rock-salt vanadium monocarbide by PET-MAD-S 1.6 (machine-learned potential) => volume 9 Å³/atom [measured: volume 9.14 Å³/atom (diffraction)]
Ba2Sc2O5 (Pbam), at 6 GPa by PET-OMat-S (machine-learned potential) => volume 15 Å³/atom
monoclinic V₃Rh₂ (#15) by MACE-MPA-0 (machine-learned potential) => volume 14 Å³/atom
Bi4Se3Te3 (R3m), +0.8% uniaxial strain along [11-20] by rev-vdW-DF2 => volume 32 Å³/atom
Ba3SrRh2O9 (P-3m1) by r2SCAN => volume 16 Å³/atom
monoclinic Sc₂FeRu₃C₂P₂ (#8) by PBEsol => volume 13 Å³/atom
tetragonal ordered Hf₀.₅Zr₀.₅SnO₄ (#89) by PBEsol => volume 11 Å³/atom
hexagonal RbPbBi (#186) by r2SCAN => volume 43 Å³/atom
tetragonal LaTi₂B₂ (#139) by LDA => volume 16 Å³/atom
tetragonal iodine (#139), under 4 GPa by LDA => volume 31 Å³/atom [measured: I (Cmce) at ambient pressure: volume 42.63 Å³/atom (diffraction)]
rhombohedral Pb₄Hg₃S₆Se (#160) by PET-OMat-S (machine-learned potential) => volume 32 Å³/atom
tetragonal Y₂Pt₂In (#127) by HSE06 => volume 22 Å³/atom
MnAu3Ga (P21/m) by r2SCAN => volume 17 Å³/atom
tetragonal Mg₂Pt₉Au (#123) by PET-OMat-S (machine-learned potential) => volume 16 Å³/atom
Y2MnS4 (Fd-3m), +3% uniaxial strain along [001] by LDA => volume 23 Å³/atom
Hf2ZrScNb4 (Cmm2), Cmm2 order with 67% unlike pairs by r2SCAN => volume 20 Å³/atom